With rVV10, we obtain for wurtzite CdSe a lattice constant a of 4.393 Å and a lattice constant c of 7.186 Å. In experiments on it, a = 4.3, c = 7.007 Å (wurtzite).
With LDA, we obtain for hexagonal NbMn2 in P6_3/mmc a lattice constant a of 4.714 Å and a lattice constant c of 7.735 Å. As measured, it has a = 4.88, c = 7.98 Å (C14).
With r2SCANh, we obtain for B2S3-I a lattice constant a of 4.160 Å, a lattice constant b of 10.810 Å, a lattice constant c of 19.036 Å and a cell angle β of 96.33 degrees.
With revPBE+D3, we obtain for hexagonal Hg3AsS4Cl in P6_3mc a lattice constant a of 7.513 Å and a lattice constant c of 8.616 Å. In the lab, it shows a = 7.451, c = 9.003 Å (hexagonal).
Calculations on spinel ZnGa2O4 in Fd-3m with vdW-DF2 yield a lattice constant a of 8.607 Å. When it is measured, a = 8.34 Å (H1_1 (spinel type), diffraction).
Calculations on δ-Er2S3 in P21/m with PBE0 yield a lattice constant a of 10.077 Å, a lattice constant b of 3.980 Å, a lattice constant c of 17.465 Å and a cell angle β of 98.65 degrees.
Calculations on hexagonal Sc5Sn3 in P6_3/mcm with B3LYP yield a lattice constant a of 8.456 Å and a lattice constant c of 6.165 Å. In the lab, it shows a = 8.35, c = 6.055 Å (diffraction).
With LDA, we obtain for Eu3S4 in I-43d a lattice constant a of 8.305 Å. Experimentally, it has a = 8.537 Å (Th3P4 type).
With vdW-DF-cx, we obtain for KY(TeO3)2 in Pnma a lattice constant a of 13.397 Å, a lattice constant b of 6.050 Å and a lattice constant c of 8.415 Å. Experiment gives KY(TeO3)2 (Pnma) a = 13.563, b = 5.991, c = 8.56 Å (298 K, diffraction, on the paper's own axes).
Calculations on filled skutterudite EuRu4Sb12 with LDA yield a lattice constant a of 9.207 Å. Experiment gives it a = 9.282 Å (filled skutterudite).
With SCAN, we obtain for cubic AlN in F-43m a lattice constant a of 4.361 Å. In experiments on AlN (F-43m), a = 4.38 Å (zincblende, 298 K).
Calculations on columbite CoNb2O6 with r2SCAN+D3 yield a lattice constant a of 14.093 Å, a lattice constant b of 5.712 Å and a lattice constant c of 5.026 Å. Experimentally, CoNb2O6 (Pbcn) has a = 14.148, b = 5.712, c = 5.045 Å (diffraction, on the paper's own axes).
With PBEsol, we obtain for Ag2GeS3 in Cmc21 a lattice constant a of 11.671 Å, a lattice constant b of 6.904 Å and a lattice constant c of 6.438 Å. When Ag2GeS3 (Cmc21) is measured, a = 11.791, b = 7.079, c = 6.344 Å (diffraction, on the paper's own axes).
Calculations on monoclinic Bi2Hg3S2Cl8 in C2/m with optB88-vdW yield a lattice constant a of 13.132 Å, a lattice constant b of 7.468 Å, a lattice constant c of 9.363 Å and a cell angle β of 117.27 degrees. In the lab, Bi2Hg3S2Cl8 (C2/m) shows a = 12.938, b = 7.383, c = 9.261 Å (on the paper's own axes).
With RPBE, we obtain for Ti2CS in P63/mmc a lattice constant a of 3.227 Å and a lattice constant c of 11.338 Å. In experiments on Ti2CS (P63/mmc), a = 3.21, c = 11.22 Å (MAX phase).
Calculations on C14 HfAl2 in P63/mmc with RPBE yield a lattice constant a of 5.292 Å and a lattice constant c of 8.763 Å. Experiment gives HfAl2 (P63/mmc) a = 5.23, c = 8.651 Å (Zn2Mg type).